Calculated properties

Crystal  Symmetry  Case  Theory  Remark  Result  experiment
PbSi3C2Ge2  Pm  at 20 GPa  DFT (r2SCAN)  -  volume 14.0 Å³/atom  -
TaVN2  P-6m2  -1% biaxial strain in the (0001) plane  r²SCAN+SOC  -  density of states within about 0.2 eV of the Fermi level 0.053 states/eV per atom  -
HfGeO<sub>4</sub>  C2/m, monoclinic  -  DFT (PBEsol)  -  elastic Debye temperature 318.3 K  -
NbLi<sub>3</sub>S<sub>2</sub>Te<sub>2</sub>  Cmm2, orthorhombic  -  DFT (PBEsol)  -  hole mass (harmonic mean over directions) 0.724 m_e  -
beta-cristobalite SiO<sub>2</sub>  I-42d, tetragonal  -  BKS (force field)  doubtful  volume 16.9 Å³/atom  SiO2 (P3221): volume = 12.55 Å³/atom (diffraction)
Be<sub>3</sub>HgS<sub>2</sub>Se<sub>2</sub>  P3m1, trigonal  -  SevenNet-0 (machine-learned potential)  -  volume 18.8 Å³/atom  -
PtZrSe<sub>3</sub>Te  -  nanosheet  DFT (PBE)  -  density of states within about 0.2 eV of the Fermi level 0.231 states/eV per atom  -
Fe<sub>2</sub>BaP<sub>2</sub>O<sub>8</sub>  P-1, triclinic  +0.8% uniaxial strain parallel to [010]  DFT (PBE)  -  largest spin moment on one atom 3.585 μB  unstrained Fe2BaP2O8 (R-3): ordered moment = 5 μB (for Fe, powder neutron diffraction)